DFT results

Crystal & Space group & Case & Method & Remark & Result & expt. \\
\hline
ScS$_{2}$ & C2/m & - & r2SCAN+D3(BJ) & - & theoretical E$_{g}$^dir 1.935 eV & - \\
HfSn3S7Se & R3m & -0.8% biaxial strain in the (0001) plane & AM05 & - & theoretical E$_{g}$^dir 0.690 eV & - \\
YBO$_{2}$Se & Cmc2$_{1}$ & uniaxially strained by +2.4% along [010] & HSE & - & theoretical E$_{g}$^dir 3.876 eV; elastic strain energy 1.927 meV/atom; σ (uniaxial, tension positive) 1.472 GPa & - \\
C$_{14}$H$_{16}$N$_{2}$Se$_{6}$ & P$\bar{1}$ & under an applied pressure of 4 GPa & HSE06+D3(BJ) & - & theoretical E$_{g}$^dir 1.619 eV; m$_{h}$* (harmonic average over directions) 1.587 m_e & - \\
C$_{16}$H$_{8}$F$_{6}$O$_{6}$S$_{2}$ & P$\bar{1}$ & - & DFT-LDA & - & theoretical E$_{g}$^dir 1.936 eV & - \\
W$_{3}$S$_{2}$Se$_{2}$Te$_{2}$ & P3m1 & - & evGW@r2SCAN & doubtful: the step to a band edge, which was taken from another method's bands, may not hold here & theoretical E$_{g}$^dir 2.179 eV & - \\
ordered Mg$_{0.25}$Cd$_{0.25}$Zn$_{0.5}$O & Pm & +1% isotropic strain within the (010) plane & HSE06@PBE & - & theoretical E$_{g}$^dir 2.367 eV & - \\
Sc4SiO8 & C2/m & - & HSE & - & theoretical E$_{g}$^dir 5.396 eV & - \\
ScLiO$_{2}$ & R$\bar{3}$m & - & r²SCAN & - & theoretical E$_{g}$^dir 4.412 eV & - \\
C$_{10}$H$_{4}$N$_{2}$S$_{2}$ & P$\bar{1}$ & - & rVV10 & - & theoretical E$_{g}$^dir 1.970 eV & - \\
Na$_{5}$H$_{4}$F & R$\bar{3}$m & -0.5% isotropic strain within the (0001) plane & HSE & - & theoretical E$_{g}$^dir 5.457 eV; elastic strain energy 0.180 meV/atom; mean in-plane stress σ$_{∥}$ (positive = tensile) -0.349 GPa & - \\
delafossite AlCuO$_{2}$ & R$\bar{3}$m & uniaxially strained by +3% along [1$\bar{1}$00] & DD-PBE0 & doubtful: the result may owe much to the strain of another method's geometry & theoretical E$_{g}$^dir 4.079 eV & - \\
ordered Cs$_{0.5}$Rb$_{0.25}$K$_{0.25}$CdSb & C2/m & - & GGA-PBEsol & doubtful: the gap is so narrow that the bands may be crossed or inverted & theoretical E$_{g}$^dir 0.092 eV & - \\
skippenite (Bi2Se2Te) & R-3m & +1.5% biaxial strain in the (11-20) plane & vdW-DF-cx & - & theoretical E$_{g}$^dir 0.886 eV & unstrained Bi2Se2Te (alloy, R-3m): band gap 0.25 eV (ARPES at 10-80 K) \\
ZnPb$_{2}$Ge$_{2}$O$_{7}$ & P$\bar{4}$2$_{1}$m & under an applied pressure of 6 GPa & MVS & - & theoretical E$_{g}$^dir 2.355 eV & - \\
CaAg2GeSSe3 & P1 & - & MS-PBEl & doubtful: the gap is so narrow that the bands may be crossed or inverted & theoretical E$_{g}$^dir 0.072 eV & - \\
C$_{7}$H$_{5}$N$_{3}$O$_{6}$ & P$\bar{1}$ & - & r²SCAN & - & theoretical E$_{g}$^dir 3.051 eV & - \\
Ga$_{2}$STe$_{2}$ & C2/m & shear strain of +2.4% between the [001] and [010] directions & DFT-LDA & - & theoretical E$_{g}$^dir 0.877 eV & - \\
ordered Si$_{0.5}$Ge$_{0.5}$O$_{2}$ & I$\bar{4}$ & - & r²SCAN & - & theoretical E$_{g}$^dir 5.563 eV & - \\
CsHI$_{2}$ & I4/mcm & uniaxially strained by -1% along [100] & RS-DDH & - & theoretical E$_{g}$^dir 5.959 eV & - \\
CHN & I4mm & - & HSE06+D3(BJ) & - & theoretical E$_{g}$^dir 8.562 eV & - \\
Rb$_{2}$SCl$_{4}$Br$_{2}$ & I4/mmm & - & DD-RSH-CAM & - & theoretical E$_{g}$^dir 3.973 eV & - \\
S & C2/c & at 6 GPa & DFT-LDA & - & theoretical E$_{g}$^dir 1.190 eV & - \\
ScHfNO2 & I212121 & +2% biaxial strain in the (001) plane, other dimensions held & HSE & - & theoretical E$_{g}$^dir 3.856 eV; m$_{h}$* (harmonic average over directions) 0.906 m_e; elastic strain energy 15.15 meV/atom; mean in-plane stress σ$_{∥}$ (positive = tensile) 9.946 GPa & - \\
BiAlSr$_{2}$O$_{6}$ & I4/m & - & WC & - & theoretical E$_{g}$^dir 0.894 eV & - \\
Zn$_{2}$MgO$_{3}$ & P3m1 & uniaxially strained by +2.4% along [11$\bar{2}$0] & OFR2 & - & theoretical E$_{g}$^dir 1.146 eV & Zn2MgO3 (alloy, P63mc): band gap 3.99 eV (film, optical transmission) \\
Sr2MgSe3 & Immm & - & M08-SO & - & theoretical E$_{g}$^dir 4.742 eV & - \\
XeF$_{4}$ & I4/m & under an applied pressure of 2 GPa & GW (G0W0@PBEsol) & - & theoretical E$_{g}$^dir 7.028 eV & - \\
C$_{2}$H$_{8}$CdI$_{2}$N$_{4}$Se$_{2}$ & P2$_{1}$/c & - & HSE06+D3 & - & theoretical E$_{g}$^dir 4.123 eV & - \\
delafossite AgInO$_{2}$ & - & shear strain of +1.12% between the [1$\bar{1}$00] and [11$\bar{2}$0] directions & HSE & - & theoretical E$_{g}$^dir 2.529 eV; elastic strain energy 0.322 meV/atom; σ$_{shear}$ 0.606 GPa & unstrained AgInO2 (3-layer polytype, R-3m): smallest direct gap 3.0 eV (powder, diffuse reflectance) \\
C$_{22}$H$_{10}$Cl$_{4}$N$_{2}$ & P$\bar{1}$ & under an applied pressure of 2 GPa & SOGGA & - & theoretical E$_{g}$^dir 1.353 eV & - \\
Be$_{4}$NaAs$_{3}$ & P4/mmm & - & HSE & - & theoretical E$_{g}$^dir 1.604 eV; m$_{h}$* (harmonic average over directions) 0.296 m_e & - \\